Mo-site Cr (Cr_Mo) in NbMoGe4 [C2/m] (substituted fraction x = 1/6) was studied in HSE06, where its DOS near EF (about ±0.4 eV) equals 0.263 states/eV per atom.
The neutral Mn vacancy (V_Mn) in a sheet of Mg2MnI6 (36-atom supercell, referenced to the pure elements) was studied in PBEsol, where its defect formation enthalpy ΔHf equals 2.2 eV.
Hf2NbC3 [P-3m1] was studied in LDA (VWN), where its DOS near EF (about ±0.4 eV) equals 0.259 states/eV per atom.
A neutral Al vacancy (site 1 of 3) in InGaAl2P4 [P-4m2] (32-atom cell, from the pure elements) was studied in SevenNet-l3i5 (machine-learned potential), where its defect formation enthalpy ΔHf equals 4.2 eV.
YMnC2 (11-20) [P63/mmc] (8.4 Å thick film) was studied in r²SCAN, where its net magnetization equals 0.6 μB per atom.
The (101) surface of Au2Zn2In [I4/mmm] (10.7 Å film) was studied in PBEsol, where its surface energy σ equals 0.9 J m-2.
A neutral Ag-on-Ca antisite (Ag_Ca) in CaAg2Si2 [I4/mmm] (25-site supercell) was studied in r²SCAN, where its DOS near EF (about ±0.4 eV) equals 0.312 states/eV per atom.
Within r2SCAN+rVV10, GaAl4As4Sb (100) [I-4m2] (4.1 Å thick film) is found to have an electron affinity χ of 3.6 eV.
Pb substituting for Al (next to 6 Al, 2 Pt and 6 Rh) in Rh5PtAl6 [C2/m] (1 in 18) was studied in r²SCAN, where its DOS near EF (about ±0.4 eV) equals 0.281 states/eV per atom.
Within HSE06, In substituting for Mo (site 3 of 3) in a sheet of TaMo3ReS10 (1 in 6) (remark: doubtful) is found to have a work function φ of 5.4 eV.
The neutral Sn vacancy (V_Sn) in Zr4GaSnN2 [P-6m2] (32-atom supercell, referenced to the pure elements) was studied in r²SCAN (remark: doubtful), where its defect formation enthalpy ΔHf equals 2.0 eV.
LiSr2RuO6 [Fm-3m] was studied in PBEsol+DMFT, where its largest long-lived d-shell local moment in the paramagnetic state equals 0.419 μ_B and its highest instantaneous on-site magnetic moment of the d electrons equals 1.744 μ_B.
Within HSE06, a thin (11-20)-oriented layer of TiZnGa (≈8-Å-thick layer) is found to have a computed electronic band gap of 0.0 eV.
Ag2GaAl4 (11-20) [R-3m] (7.5 Å thick film) was studied in r²SCAN (remark: doubtful), where its DOS near EF (about ±0.2 eV) equals 0.298 states/eV per atom.
Within HSE06, the (10-10) surface plane of BaHfS3 (barium hafnium sulfide) [R-3c] (4.1 Å thick film) is found to have an average nearest-neighbor distance ⟨dNN⟩ of 2.500 Å, a film thickness t from the outermost nuclear positions of 3.332 Å and a shortest nearest-neighbor distance of 2.323 Å.
Within HSE06, the (11-20) surface of BaZrPd2Sb2 [P-3m1] (9.1 Å film) is found to have a computed electronic band gap of 0.2 eV.
Within r²SCAN, SrLaCu2As2 [P-3m1] is found to have a lattice parameter a of 4.191 Å, a cell parameter along the c axis of 8.636 Å, a density ρ of 6.363 g/cm3, an average nearest-neighbor distance ⟨dNN⟩ of 2.682 Å and a shortest nearest-neighbor distance of 2.424 Å.
GaAl4N5 (001) [Immm] (14.4 Å thick film) was studied in LAK (remark: doubtful: it includes the strain energy of another functional's geometry), where its surface energy σ equals 3.3 J m-2.
Experimentally, Au3In (Pmmn) has a volume of 17.98 Å³/atom (diffraction). Au3In [Fmmm] was studied in PBEsol, where its volume per atom equals 18 A^3/atom.
Within HSE06, Ag-site Sb (Sb_Ag) (site 1 of 2) in Ag3AsS4 (silver thioarsenate) [Pmn21] (substituted fraction x = 1/12) is found to have a computed maximum bandgap in the neighbourhood of the Fermi energy of 1.870 eV and a computed occupied-unoccupied gap of 1.870 eV.
Within PBEsol, O-site Se (Se_O) in Be2BO3F [R-3c] (substituted fraction x = 1/18) is found to have a computed maximum bandgap in the neighbourhood of the Fermi energy of 4.875 eV and a computed occupied-unoccupied gap of 4.875 eV.
The neutral N self-interstitial (N_i) in Y3N2 [R-3m] (35-site supercell) was studied in LDA, where its DOS near EF (about ±0.4 eV) equals 0.534 states/eV per atom.
Within r²SCAN, Si-site As (As_Si) (site 4 of 5) in Si4C [C2] (substituted fraction x = 1/32) is found to have a substitution energy of 1.5 eV.
Within HSE06, IrCo5 (10-10) [P-62m] (3.8 Å thick film) is found to have a net magnetization of 1.9 μB per atom.